Q: What does DFT (PBEsol) give for Li2MgI4 (P-1)?
A: The energy per atom referenced to the Cmmm atomic arrangement is 28.31 meV per atom.

Q: What does HISS give for C4H10F4GeS2 (P21/c) (at p = 6 GPa)?
A: The computed smallest direct gap is 6.613 eV.

Q: What does DFT (PBEsol) give for Mn3O (P6322) (on the lattice of Mn3N)?
A: The ⟨d_NN⟩ is 1.892 Å and the average nearest-neighbor distance at the 6-coordinate O site is 1.892 Å.

Q: What does DFT (PBEsol) give for KAgO2 (Cmcm)?
A: The total energy with respect to the Pmmm structure is -9.39 meV per atom.

Task: estimate the DFT (r2SCAN) result for Ge4Sn4S2Te5Se (P2/m) (-1.5% isotropic strain within the (001) plane).
Answer: computed band gap 0.0 eV

Q: What does MACE-MPA-0 (machine-learned potential) give for Ca3Sc3Sn2TaO14 (P321)?
A: The enthalpy of formation is -2.9 eV/atom.

Q: What does WC give for Sr9Cd4Bi9 (Pbam)?
A: The average DOS within approximately ±0.4 eV of the Fermi level is 0.291 states/eV per atom.

Task: estimate the AK13 result for Pb2ScBiO6 (Fm-3m) (remark: doubtful).
Answer: harmonic mean of the directional hole effective masses 1.805 m_0

Task: estimate the DFT (r2SCAN) result for Fe3Co4Si (I4/mmm).
Answer: total magnetic moment per atom 1.9 μ_B/atom

Q: What does hybrid DFT (HSE06) give for RbKH2I4 (I422) (uniaxial strain ∥ [100]: +3%)?
A: The unit-cell edge length c is 27.20 Å, the calculated density is 3.441 g/cm^3, the ⟨d_NN⟩ is 2.370 Å, the distance from potassium to the closest atom in its first coordination shell is 3.722 Å, the maximum first-shell K–neighbour separation r_max is 3.888 Å and the average lateral strain is -0.935 %.

Task: estimate the DFT (PBEsol) result for Y2PdMn3Sn4 (P-4m2) (remark: without LO-TO splitting).
Answer: highest-frequency Γ mode without LO–TO splitting 266 cm-1

Task: estimate the DFT (PBEsol) result for brownmillerite barium indate (uniaxial ε_[010] = +2%, ε_⊥ = 0).
Answer: electron effective mass 0.25 m_0

Task: estimate the DFT-LDA result for FeCo5Li2 (I4/mmm).
Answer: total magnetic moment per atom 1.2 μ_B/atom

Q: What does rVV10 give for ErSeI (Pmmn) (remark: not the ground state)?
A: The volume is 35 Å^3/atom.

Q: What does DFT (r2SCAN) give for Rh2AgCu3 (P4/mmm)?
A: The bulk modulus K is 172 GPa.

Q: What does rVV10 give for C2H14F4O5SZr (P-1)?
A: The computed smallest direct gap is 4.665 eV.

Q: What does hybrid DFT (HSE06) give for Li2SiSe3 (Cmc21)?
A: The onset of the high-absorption region (α ≥ 10/μm) is 3.987 eV, the reflectance at 589 nm is 15.17 %, the n(589 nm) is 2.276, the 589 nm extinction coefficient is 0.000, the n(193 nm) is 2.725 and the 193 nm extinction coefficient is 1.128.

Task: estimate the HSE06+D3 result for tungsten diselenide (WSe2) (P-6m2) (at p = 2 GPa).
Answer: computed band gap 1.8 eV
In the lab, WSe2 (P-6m2) shows an optical gap of 1.74 eV (film, 1 layer, 0 K, photoluminescence of the neutral exciton).

Q: What does DFT-LDA give for cubic antiperovskite Ca3SnO (uniaxial strain ∥ [111]: +0.75%)?
A: The volume is 21 Å^3/atom.
Measurements on unstrained Ca3SnO (Pm-3m) find a volume of 22.59 Å³/atom (diffraction).

Q: What does PET-OMat-S (machine-learned potential) give for CuNbO3 (R-3)?
A: The elastic stiffness coefficient c11 is 105.4 GPa, the elastic stiffness coefficient c12 is 70.40 GPa, the elastic stiffness coefficient c13 is 29.28 GPa, the elastic stiffness coefficient c33 is 93.53 GPa and the elastic stiffness coefficient c44 is -17.01 GPa.

Q: What does LC-ωPBE give for SrCuSeF (P4/nmm)?
A: The computed band gap is 7.4 eV.
Experiment gives SrCuSeF (P4/nmm) an optical gap of 2.8 eV (at an unstated temperature, by optical transmission, on a film).

Q: What does DFT (PBEsol) give for VPd7 (I4/mmm) (+1% isotropic strain within the (110) plane)?
A: The strain energy per atom is 3.265 meV per atom and the average in-plane normal stress (+ tensile, − compressive) is 3.590 GPa.

Task: estimate the hybrid DFT (HSE06) result for Ir2Ni (P-3m1) (-0.75% biaxial strain in the (11-20) plane).
Answer: average DOS within approximately ±0.2 eV of the Fermi level 0.705 states/eV per atom, mean magnitude of the group velocity on the Fermi surface 6.367 10⁵ m/s, strain energy per atom 3.196 meV per atom and average in-plane normal stress (+ tensile, − compressive) -5.385 GPa

Task: estimate the OFR2 result for titanium mononitride (TiN) (P-6m2).
Answer: average DOS within approximately ±0.2 eV of the Fermi level 0.517 states/eV per atom, mean magnitude of the group velocity on the Fermi surface 2.895 10⁵ m/s, near-E_F spin polarization 43.04 % and max. atomic spin moment m_s 0.546 μB